compound & space group & experiment & functional & result \\
\hline
rhombohedral cadmium uranate & - & CdUO4 (Cmmm): volume 14.09 Å³/atom (diffraction) & r²SCAN+U & volume 12.6 Å³/atom \\
Zr2PbBaO6 & R3, #146 & - & DFT-HSE06 & volume 14.7 Å³/atom \\
cesium hexafluorostannate & P-3m1, #164 & - & DD-r²SCANH with spin-orbit coupling & theoretical band gap 11.61 eV \\
BiSn2K2As & Pca2_1, #29 & - & HSE06 with spin-orbit coupling & share of the conduction edge's spins on one axis in HSE06 52 %; spin splitting at the conduction edge in HSE06 42 meV; band gap with spin-orbit coupling in HSE06 0.21 eV; share of the valence edge's spins on one axis in HSE06 66 %; spin splitting at the valence edge in HSE06 149 meV; Rashba coefficient of the conduction edge in HSE06 1.61 eV Å \\
Mo2B3 & P6_3/mmc, #194 & - & DFT-r2SCAN & density 7.27 g/cm³; cohesive energy 6.14 eV/atom; states at Fermi level 0.456 per eV per atom \\
VNbB4 & P6/mmm, #191 & - & DFT-r2SCAN & spin polarisation of the current, negative for the minority spin 0.0 %; lowest plasma frequency of any direction 6.41 eV; highest plasma frequency of any direction 6.58 eV; resistivity times mean free path 7.4 10⁻¹⁶ Ω m²; resistivity times mean free path, along the best axis 7.2 10⁻¹⁶ Ω m²; resistivity times mean free path, along the worst axis 7.7 10⁻¹⁶ Ω m² \\
Cd8Rb6O11 & C2/c, #15 & - & DFT-r2SCAN & formation energy -1.24 eV/atom \\
Hg2CaBa2 & I4/mmm, #139 & - & DFT-r2SCAN & density 6.35 g/cm³; energy above competing phases 29 meV/atom; cohesive energy 1.89 eV/atom; states at Fermi level 0.68 per eV per atom \\